tetragonal Cu2GeMgSe4 (I-42m, #121) by AM05 → volume 23 Å³ per atom
tetragonal NiAgCu2 intermetallic (I-4m2, #119) by WC → volume 13 Å³ per atom
monoclinic sodium thallium bromide (Na3Tl2Br5) (C2/m, #12) by HSE06 → volume 32 Å³ per atom
ZrNbAl (I4/mmm) by r2SCAN → volume 19 Å³ per atom
hexagonal Zr6RuIn2 intermetallic (P-62m, #189) by r2SCAN → volume 22 Å³ per atom
orthorhombic rubidium scandium bromide (RbSc2Br7) (Cmmm, #65) by r²SCAN+D3(BJ)-ATM → volume 31 Å³ per atom
LaAl3C3 (P63/mmc) by PBEsol → volume 13 Å³ per atom
4H-Ge (P63/mmc), -1.6% uniaxial strain along [11-20] by PBEsol → volume 23 Å³ per atom; vs measured: unstrained Ge (Fd-3m): volume = 22.63 Å³/atom (diffraction)
cubic francium scandium indium iodide (Fr2ScInI6) (Fm-3m, #225) by r²SCAN+D3(BJ)-ATM → volume 46 Å³ per atom
K2TlCl3 (Immm), +1% biaxial strain in the (100) plane by HSE06 → volume 33 Å³ per atom
trigonal ruthenium cobalt lead oxide (RuCoPbO6) (P312, #149), external pressure of 6 GPa by HSEsol → volume 10 Å³ per atom
Ag4Zn2Al (Cmmm) by HSE03 → volume 18 Å³ per atom